TiTaNbC3 (P-3m1, #164)
functional: MS-B86bl
ΔEf: -0.7 eV atom⁻¹

NaInSeTe (R3m, #160)
functional: PBEsol
remark: doubtful
hole effective mass (harmonic mean over directions): 0.509 m0

Sr2AlNbO6 (Fm-3m)
functional: DD-RSH-CAM
median energy of optical transitions: 11.92 eV

WRu2Ni (P4/mmm, #123), same cell size and shape as NbRu2Ni
functional: r2SCAN
calculated band gap Eg: 0.0 eV

Zr3Rh2Cu (P4/mmm, #123)
functional: LDA
electronic DOS in a window of about ±0.4 eV centered on the Fermi energy: 0.881 states/eV per atom

MgP4O8 (P-1, #2)
functional: SCAN0
calculated smallest direct gap: 2.835 eV

Ca2MgN2 (C2/m, #12), biaxial ε∥ = +0.5%, (001) plane
functional: PBEsol
lowest ω_opt(Γ) (< 0 if imaginary): 147.3 cm⁻¹

ZnIn2Se4 (P-42m)
functional: mBJ
hole effective mass (harmonic mean over directions): 0.469 m0

YScAuAg (F-43m, #216)
functional: rSCAN
electronic DOS in a window of about ±0.2 eV centered on the Fermi energy: 0.639 states/eV per atom
mean Fermi velocity ⟨vF⟩: 4.631 10⁵ m/s

AlTe (R-3m, #166)
functional: rev-vdW-DF2
remark: doubtful: two programs disagree under rev-vdW-DF2
isotropic average of the lattice thermal conductivity tensor at room temperature: 10.41 W/m·K
in-plane (⊥ c) lattice thermal conductivity at room temperature: 14.84 W/m·K
mean κ_lat of the monoisotopic crystal at room temperature: 11.17 W/m·K

LaCu2InO4 (P-3m1, #164), biaxial ε∥ = +1.5%, (0001) plane
functional: r2SCAN
remark: without LO-TO splitting
ω_max(Γ): 707 cm⁻¹

Al2GaB2P5 (Cm, #8)
functional: MS1
volume: 17 A^3/atom

Ba2Au (P-3m1, #164), [11-20], [0001] shear strain component = +4.5%
functional: r2SCAN
electronic DOS in a window of about ±0.2 eV centered on the Fermi energy: 0.836 states/eV per atom
mean Fermi velocity ⟨vF⟩: 4.225 10⁵ m/s
energy relative to the unstrained structure: 1.257 meV/atom
shearing stress (τ): 0.178 GPa

HfTiNi2Ge4 (P4mm), at 10 GPa
functional: PET-OMat-S (machine-learned potential)
volume: 14 A^3/atom

Ti4Pt4Sn3Si (Amm2, #38)
functional: r2SCAN
lowest ω_opt(Γ) (< 0 if imaginary): 80.85 cm⁻¹
isotropic average of the lattice thermal conductivity tensor at room temperature: 12.50 W/m·K
mean κ_lat of the monoisotopic crystal at room temperature: 12.68 W/m·K

CuZn2WAs4 (I-42m, #121)
functional: HSE06
lowest ω_opt(Γ) (< 0 if imaginary): 47.23 cm⁻¹

CdN2F2 (C2/m, #12)
functional: HSE06+D3(BJ)
volume: 16 A^3/atom

Sc2In2AlN5 (R3m, #160)
functional: PET-OMat-S (machine-learned potential)
lowest ω_opt(Γ) (< 0 if imaginary): 79.14 cm⁻¹

Sr4SSe3 (P4/mmm, #123)
functional: HSE06
ΔEf: -2.3 eV atom⁻¹

ZnSbInS4 (Imma, #74)
functional: r2SCAN
theoretical density: 4.511 g/cm3
⟨dNN⟩: 2.461 Å
a: 7.578 Å
b lattice parameter: 7.718 Å
cell length c: 10.83 Å
average distance from the Sb site to its 6 nearest neighbors: 2.727 Å

SrIn5 (P6/mmm, #191)
functional: LDA
remark: without LO-TO splitting
ω_max(Γ): 139 cm⁻¹

Li6InSn (P-6m2)
functional: MACE-MPA-0 (machine-learned potential)
ΔEf: -0.3 eV atom⁻¹

K3RbBeSb2 (R3m, #160)
functional: PBEsol
remark: without LO-TO splitting
ω_max(Γ): 707 cm⁻¹

LiCo2GaSe4 (I-42m, #121)
functional: PBEsol+SOC
largest local spin magnetic moment μ_spin: 2.049 μ_B
magnitude of the largest atomic orbital magnetic moment: 0.167 μ_B

CdPb3Se3Te (R3m, #160)
functional: LDA
volume: 30 A^3/atom

rock-salt SnTe (Fm-3m, #225), uniaxial strain ε = +3% along [110]
functional: BLYP
volume: 36 A^3/atom
experimental value: unstrained SnTe (Fm-3m): volume = 31.45 Å³/atom (diffraction)

YInSi2O7 (C2, #5)
functional: r2SCAN
electron band mass: 0.47 m0

half-Heusler TaIrGe, biaxial ε∥ = +0.8%, (110) plane
functional: SevenNet-l3i5 (machine-learned potential)
energy relative to the unstrained structure: 1.610 meV/atom
mean biaxial stress (tension positive): 1.765 GPa

Ba2HfZrO6 (Fm-3m, #225), biaxial ε∥ = -2%, (001) plane
functional: PBEsol
remark: without LO-TO splitting
ω_max(Γ): 860 cm⁻¹

BaMgPt2Al (I-4m2)
functional: PET-MAD-S 1.6 (machine-learned potential)
bulk modulus B: 73 GPa

Hf3ZrIr4As4 (P-43m, #215)
functional: AM05
volume: 19 A^3/atom

Ge9Si5 (R3m, #160)
functional: PBEsol
bulk modulus B: 77 GPa